DFT results

Task: estimate the mBJ result for layered LiCrO2 (R-3m) (remark: not the ground state).
Answer: maximum local spin moment 2.723 Bohr magnetons
Experimentally, LiCrO2 (R-3m) has an ordered moment of 2.68 μB (for Cr, give or take 0.13).

Q: What does GGA-PBEsol give for a neutral H interstitial in Mn2Rh6B (Fm-3m) (36-atom cell) (remark: doubtful: the result may have an error that comes from the set-up or the analysis)?
A: The maximum local spin moment is 3.519 Bohr magnetons.

Q: What does HISS give for an ultrathin sheet of MnC2O6 (R-3) (4-layer-thick film)?
A: The maximum local spin moment is 2.842 Bohr magnetons.

Q: What does DFT-LDA give for Zn_Al in CuAlBr4 (P-42c) (substitution level 1/4)?
A: The maximum local spin moment is 0.165 Bohr magnetons.

Task: estimate the GGA-PBEsol result for Si20C19Br (P3m1) (remark: doubtful).
Answer: maximum local spin moment 0.015 Bohr magnetons

Task: estimate the TM result for P substituting for O in AcOH (R-3m) (1 in 8) (remark: doubtful: differences from other cells or methods may come from unequal k-meshes, smearings or other settings).
Answer: maximum local spin moment 0.291 Bohr magnetons

Task: estimate the r²SCAN-L result for Ba3Ru2NiO9 (P-3m1) (remark: not the ground state).
Answer: maximum local spin moment 1.905 Bohr magnetons

Q: What does TASK give for Cd4MnS4Se (I-4)?
A: The maximum local spin moment is 4.431 Bohr magnetons.

Q: What does GGA-PBEsol give for Lu2MnSe4 (I4_1/amd)?
A: The maximum local spin moment is 4.253 Bohr magnetons.

Q: What does GGA-PBEsol give for PrC3O6H3 (R3m)?
A: The maximum local spin moment is 1.912 Bohr magnetons.

Task: estimate the EV93 result for the (010) BaAg2VS4 surface (I222) (d_slab = 3.5 Å).
Answer: maximum local spin moment 0.992 Bohr magnetons

Q: What does BEEF-vdW give for a neutral In vacancy (site 1 of 2) in In2Ga3P4Sb (P1) (30-atom cell)?
A: The maximum local spin moment is 0.326 Bohr magnetons.